First-principles data

Ru6Th2C5 (P4/mbm, No. 127) was studied in DFT-r2SCAN, where its formation energy equals -0.26 eV per atom.
Within r2SCAN+rVV10, Cs2HfSe2S (Cmcm) is found to have a formation energy of -1.65 eV per atom.
Within DFT-r2SCAN, NaCl-type LuS is found to have a formation energy of -2.07 eV per atom. As measured, it has a formation enthalpy of -416.6 kJ/mol, or -2.159 eV/atom (powder, 298 K, Knudsen effusion mass spectrometry with Gibbs-Duhem integration).
PdRhLi2H (P4/nmm, No. 129) was studied in DFT-r2SCAN, where its formation energy equals -0.24 eV per atom.
Within r2SCAN+rVV10, Sn2GeSe3 (P3m1, No. 156) is found to have a formation energy of -0.34 eV per atom.
YIrC (P4/mmm) was studied in DFT (LDA), where its formation energy equals -0.48 eV per atom.
Within r2SCAN+rVV10, Ta2CSe2 (P-3m1, No. 164) is found to have a formation energy of -0.91 eV per atom.
Within DFT-r2SCAN, RbBrF6 (R-3m) is found to have a formation energy of -1.57 eV per atom.
Within r2SCAN+rVV10, BeSb2 (P-3m1, No. 164) is found to have a formation energy of 0.11 eV per atom.
Within DFT-r2SCAN, CaMg2Si2 (P4/mmm) is found to have a formation energy of -0.32 eV per atom.
NaAgIn4Bi (P4/mmm) was studied in r2SCAN+rVV10, where its formation energy equals -0.10 eV per atom.
KBa2SbO (P4/mmm) was studied in r2SCAN+rVV10, where its formation energy equals -1.76 eV per atom.
Within DFT-r2SCAN, CaZn2Ga2 (I4/mmm) is found to have a formation energy of -0.37 eV per atom.
Within DFT-r2SCAN, ScLi3Sb2 (P-3m1, No. 164) is found to have a formation energy of -0.85 eV per atom.
SnCdSrSe4 (Ama2, No. 40) was studied in r2SCAN+rVV10, where its formation energy equals -1.08 eV per atom.
Na5As2H (P4mm, No. 99) was studied in DFT-PBEsol, where its formation energy equals -0.34 eV per atom.